MgAg2TiSe4 (I-4), +2.25% shear strain between [110] and [001]
functional: r2SCAN
remark: without LO-TO splitting
top optical phonon: 322 cm-1

Sc2SbTe (R-3m)
functional: SOGGA
remark: without LO-TO splitting
top optical phonon: 229 cm-1

orthorhombic HfAl$_{5}$ (Cmmm, #65)
functional: PBEsol
remark: without LO-TO splitting
top optical phonon: 323 cm-1

magnetite (Fe3O4) (Fd-3m), -1.5% uniaxial strain along [001]
functional: r2SCAN
remark: without LO-TO splitting
top optical phonon: 622 cm-1
expt.: unstrained Fe3O4 (cubic inverse spinel, Fd-3m): highest zone-centre phonon 668 cm⁻¹ (single crystal, Raman spectroscopy)